First-principles data

| compound | space group | system | lab value | theory | mean atomic volume [Å^3/atom] |
|---|---|---|---|---|---|
| CdHg2Zn2Te5 | Imm2 | +2.25% uniaxial strain along [100] | - | DFT (PBEsol) | 31.9 |
| L12 Ni3Fe | Pm-3m, No. 221 | - | volume = 11.14 Å³/atom (diffraction) | DFT-LDA | 10.3 |
| Mg2AsBr | R3m | at 2 GPa | - | DFT (PBE) | 27.6 |
| Fe7Mn | Cmmm | - | - | DFT (PBE) | 11.3 |